HSE06 run on Mg3CdTe4 (P-43m) finished: calculated direct gap E_g^dir = 2.76 eV, calculated band gap including spin-orbit coupling = 2.47 eV; vs experiment: Mg3CdTe4 (alloy, F-43m): band gap 2.8 eV (film)
r2SCAN run on Cr2FeP3 (P21/c), (112) facet finished: surface energy σ = 1.49 J/m2
r2SCAN+DMFT at 600 K, paramagnetic run on Na2NbSe3 (P63/mcm), double counting: following, kelvin: 600 finished: DMFT bandgap E_g in the PM phase = 0.0 eV, maximum persistent local magnetic moment along one axis in the paramagnetic state (DMFT) = 0.66 μB, maximum instantaneous local moment along a single axis (DMFT) = 1.71 μB
r2SCAN+rVV10 run on YF3 (P63/m), non-spin-polarized finished: volume per atom = 13.1 Å³ per atom; vs experiment: YF3 (Pnma): volume 11.95 Å³/atom (diffraction)
r2SCAN run on Ag3Sn6As (Pmc21) finished: D_calc = 7.67 g/cm3, energy above the lowest-energy combination of other phases = 93 meV per atom, atomization energy per atom = 3.03 eV atom⁻¹, total DOS at the Fermi energy = 0.37 per eV per atom
r2SCAN+rVV10 run on La2PdS5 (P-1) finished: volume per atom = 23.3 Å³ per atom
r2SCAN+rVV10 run on TiWS4 (Cm) finished: D_calc = 5.33 g/cm3, energy above the lowest-energy combination of other phases = 37 meV per atom, atomization energy per atom = 5.45 eV atom⁻¹, total DOS at the Fermi energy = 0.10 per eV per atom
r2SCAN run on Cr2MnGaC (P4/mmm) finished: enthalpy of formation = -0.07 eV atom⁻¹
r2SCAN+rVV10 run on BiZn2RhO5 (Cmcm) finished: enthalpy of formation = -1.29 eV atom⁻¹
r2SCAN run on Fe6CoRhPt (P-3m1), (01-13) facet finished: surface energy σ = 2.51 J/m2
r2SCAN run on ScIn3O3 (P-3) finished: D_calc = 6.25 g/cm3, energy above the lowest-energy combination of other phases = 60 meV per atom
r2SCAN run on Ba3FeWN5 (Pnma) finished: enthalpy of formation = -0.79 eV atom⁻¹
PBEsol+DMFT at 600 K with a fixed double counting, paramagnetic run on NbCrC2 (R-3m), double counting: fixed, bands: pbesol, kelvin: 600 finished: DMFT bandgap E_g in the PM phase = 0.0 eV, ratio of the DMFT effective mass to the band mass = 3.30, electronic specific heat coefficient γ per formula unit from dynamical mean-field theory = 28.4 mJ/(mol K²), maximum persistent local magnetic moment along one axis in the paramagnetic state (DMFT) = 1.40 μB, maximum instantaneous local moment along a single axis (DMFT) = 2.34 μB
r2SCAN run on CaMn3Pt2 (P6/mmm) finished: net spin moment = 0.00 μ_B/atom
r2SCAN run on TiNi2Si2Bi (Pmmm) finished: enthalpy of formation = -0.40 eV atom⁻¹
r2SCAN run on Mn3InAl5 (P4/nmm) finished: energy above the lowest-energy combination of other phases = 44 meV per atom, atomization energy per atom = 3.55 eV atom⁻¹, total DOS at the Fermi energy = 0.37 per eV per atom